{"formula": "Sc3ZrGaSi2Te", "sg": "Cmcm", "xc": "r2SCAN+rVV10", "formation enthalpy [eV per atom]": -0.97}
{"formula": "Hf3Al3C5", "sg": "P6_3/mmc", "xc": "r2SCAN meta-GGA", "formation enthalpy [eV per atom]": -0.71}
{"formula": "As2Te2S", "sg": "R-3m", "xc": "optB86b-vdW", "formation enthalpy [eV per atom]": -0.07}
{"formula": "RbBa3BiZn2Ge3O14", "sg": "P21", "xc": "r2SCAN meta-GGA", "formation enthalpy [eV per atom]": -2.07}
{"formula": "La4MgNi", "sg": "F-43m", "xc": "DFT (PBEsol)", "formation enthalpy [eV per atom]": -0.15}
{"formula": "SrO2", "sg": "C2/c", "lab value": "SrO2 (I4/mmm): formation enthalpy = -633.6 kJ/mol (298 K, Kubaschewski thermochemical tables)", "xc": "r2SCAN meta-GGA", "formation enthalpy [eV per atom]": -2.10}
{"formula": "K3Ta2As4O12Cl", "sg": "P-3", "xc": "r2SCAN meta-GGA", "formation enthalpy [eV per atom]": -2.04}
{"formula": "Hg2CdZnTe4", "sg": "I-42m", "xc": "r2SCAN+rVV10", "formation enthalpy [eV per atom]": -0.34}
{"formula": "Mn2Fe3Sb4", "sg": "P4_2/m", "xc": "r2SCAN meta-GGA", "formation enthalpy [eV per atom]": 0.02}
{"formula": "CuZn2Ta2N5", "sg": "Cmc2_1", "xc": "r2SCAN meta-GGA", "formation enthalpy [eV per atom]": -0.67}
{"formula": "CsZn4SbTe3O16", "sg": "P-1", "xc": "DFT (PBEsol)", "formation enthalpy [eV per atom]": -1.28}
{"formula": "SrIn2S4", "sg": "I422", "xc": "r2SCAN+rVV10", "formation enthalpy [eV per atom]": -1.23}
{"formula": "Pd2USe4", "sg": "I4_1/a", "xc": "r2SCAN meta-GGA", "formation enthalpy [eV per atom]": -0.88}
{"formula": "MgSeO4·3H2O", "sg": "P213", "xc": "r2SCAN meta-GGA", "formation enthalpy [eV per atom]": -1.25}
{"formula": "Cu3AsTe4", "sg": "I-42m", "xc": "r2SCAN+rVV10", "formation enthalpy [eV per atom]": -0.04}
{"formula": "Ag5Cd3Al4", "sg": "P-6m2", "xc": "DFT (PBEsol)", "formation enthalpy [eV per atom]": -0.07}